Computed values

DFT-PBEsol gives ordered Ge₀.₂₅Si₀.₇₅ [P4̄m2] (-1.5% isotropic strain within the (001) plane) a volume of 20.4 Å³ per atom.
SevenNet-l3i5 (machine-learned potential) gives Re2ZnAl [P4/mmm] a volume of 14.7 Å³ per atom.
PET-OMAD-S (machine-learned potential) gives WPtPd [Imm2] (-2.4% isotropic strain within the (001) plane) a volume of 14.3 Å³ per atom.
r²SCAN+rVV10 gives TaTe2 [P63/mmc] a volume of 27.1 Å³ per atom. Measurements on TaTe2 (C2/m) find a volume of 26.32 Å³/atom (diffraction).
AM05 predicts that In₃As₂Sb [I4̄m2] has a volume of 30.5 Å³ per atom.
PET-OMat-S (machine-learned potential) gives ordered In₀.₇₅Al₀.₂₅P₀.₅As₀.₅ [Pmm2] (ordered Pm structure) a volume of 26.3 Å³ per atom.
DFT-PBEsol gives SrHfI₂ [P3̄m1] a volume of 27.9 Å³ per atom.
DFT-PBE predicts that AuCuIn [Cmcm] has a volume of 17.6 Å³ per atom.
rigid-ion Morse (force field) predicts that ordered Sn₀.₅Si₀.₅O₂ [Fmmm] has a volume of 23.3 Å³ per atom.
DFT-r2SCAN gives HgZn7Te8 [Pm] (-1.5% biaxial strain in the (010) plane) a volume of 28.8 Å³ per atom.
SevenNet-l3i5 (machine-learned potential) predicts that SnSi₂ [Imma] has a volume of 24.7 Å³ per atom.
DFT-PBEsol predicts that MnCoAs₄ [P2/m] (+2% isotropic strain within the (001) plane) has a volume of 15.5 Å³ per atom.